Computed values

Calculations on monoclinic In4AlP5 (indium aluminum phosphide) [Cm, monoclinic] with GGA-PBEsol yield a volume of 24.3 Å³/atom.

Calculations on NbGa3 [I4/mmm] with GGA-PBE yield a volume of 16.1 Å³/atom. In the lab, it shows a volume of 15.69 Å³/atom (diffraction).

Calculations on monoclinic As2Te3 [C2/m, monoclinic] with PBE+D3(BJ) yield a volume of 27.5 Å³/atom. When it is measured, the volume is 28.47 Å³/atom (diffraction).

Calculations on orthorhombic HfGeTe4 [Cmc2_1, orthorhombic] (ε_biax = +0.75% in the (010) plane) with rev-vdW-DF2 yield a volume of 30.5 Å³/atom. Experimentally, unstrained HfGeTe4 (Cmc21) has a volume of 29.03 Å³/atom (290 K, diffraction).

Calculations on scheelite-type NaO4I (pressurized to 12 GPa) with GGA-PBE yield a volume of 11.9 Å³/atom. As measured, NaO4I (I41/a) at ambient pressure has a volume of 14.18 Å³/atom (diffraction).

With GGA-PBEsol, we obtain for orthorhombic intermetallic TiTa [Cmmm, orthorhombic] (uniaxial strain ∥ [100]: +1.5%) a volume of 17.1 Å³/atom.

With MACE-MPA-0 (machine-learned potential), we obtain for tetragonal HfNbSe4 (hafnium niobium selenide) [P-4m2, tetragonal] a volume of 22.8 Å³/atom.

Calculations on trigonal intermetallic Co6Pd [P-3m1, trigonal] (ε_biax = +1.5% in the (0001) plane) with MEAM (force field) yield a volume of 11.9 Å³/atom.

Calculations on karrooite (MgTi2O5) [Cmcm] (at 6 GPa) with GFN1-xTB (tight binding) yield a volume of 9.5 Å³/atom. In experiments on MgTi2O5 (Cmcm) at ambient pressure, the volume is 11.37 Å³/atom (diffraction).

Calculations on rhombohedral BP [R-3m, rhombohedral] with PBE+D3(BJ) yield a volume of 11.5 Å³/atom. When BP (F-43m) is measured, the volume is 11.77 Å³/atom (diffraction).

With PET-OMat-S+D3(BJ) (machine-learned potential), we obtain for trigonal Cd2AsI [P3m1, trigonal] a volume of 33.2 Å³/atom.

With MACE-MPA-0 (machine-learned potential), we obtain for NiAs-type MoN [P6_3/mmc, hexagonal] (uniaxial strain ∥ [11-20]: +2%) a volume of 10.0 Å³/atom. Measurements on unstrained MoN (P63mc) find a volume of 10.01 Å³/atom (diffraction).

With GGA-PBE, we obtain for Ga2Al3BN6 [P3m1] a volume of 10.3 Å³/atom.

With PET-OMat-S (machine-learned potential), we obtain for rhombohedral Al4Hf3C6 (aluminum hafnium carbide) [R-3m, rhombohedral] a volume of 12.0 Å³/atom.

With EAM (force field), we obtain for Ti3W4 [Fmmm] a volume of 16.6 Å³/atom.

Calculations on GeO2 [I41/amd] with LDA yield a volume of 10.5 Å³/atom. Experimentally, GeO2 (P42/mnm) has a volume of 9.22 Å³/atom (diffraction).